Calculations on Tl₁₂CuIn₁₃Se₂₆ (R3) with r²SCAN yield a K_0 of 43 GPa. With r²SCAN, we obtain for Li2Ba3Mg2Ga8N12 (Cm) a theoretical direct gap E_g^dir of 1.84 eV. With r2SCAN+D4, we obtain for orthorhombic GeS (Pnma) an atomic volume of 21 Å^3/atom. Experiment gives it a volume of 20.48 Å³/atom (diffraction). Calculations on YB₃O₆ (Pbcn) with HSE yield an atomic volume of 10 Å^3/atom. With Boltzmann equation in the hybrid HSE06, with O's mass set to 8, we obtain for perovskite BaSnO₃ (temperature: 300, mass of: O, mass: 8.0) a ⟨κ_l⟩ (300 K, BTE, HSE06, one element assigned a different mass) of 10.24 W/m-K, a lattice thermal conductivity along the most conductive direction at room temperature from the Boltzmann transport equation (HSE06, atomic mass of one element changed) of 10.24 W/m-K, a smallest principal value of the HSE06 BTE lattice thermal conductivity tensor at room temperature with the mass of one element artificially altered of 10.24 W/m-K, a κ_L,max/κ_L,min at room temperature (HSE06 phonon BTE, mass of one element altered) of 1.00, an isotopically pure κ_lat at room temperature (orientational average, phonon BTE, HSE06, mass substitution on one element) of 10.47 W/m-K and a mean relative phonon linewidth at room temperature (BTE, HSE06, one element's mass changed) of 2.38 %. With HSE06, on the structure from r2SCAN+U, of the electrons alone, at long wavelengths, we obtain for NiNb₂O₆ (P2₁/c) a refraction index of 2.255 and an optical birefringence of 0.179. With r²SCAN, we obtain for RuO(OH) (P2₁/c) a formation enthalpy of -1.0 eV per atom. Calculations on Tl₂AgAl₃Si₃O₁₂ (P6₃) with a fit to the RPA's screening (on r2SCAN's bands) yield an inverse screening length μ of 1.29 Å⁻¹. With r²SCAN, we obtain for Cs₂LiCu₅Se₆ (P4̄m2) a K_0 of 30 GPa. With r2SCAN+rVV10, we obtain for InGeSiP (Pmn2₁) a shear modulus G of 46 GPa and a Young modulus of 115 GPa. With DD-RSH-CAM with spin-orbit coupling, we obtain for HgIn₂Se₄ (P4̄2m) an offset of the lowest direct gap above the band gap calculated with DD-RSH-CAM of 0.00 eV. Calculations on Ga2AsTe (P-3m1) with r2SCAN+rVV10 yield a formation enthalpy of -0.4 eV per atom.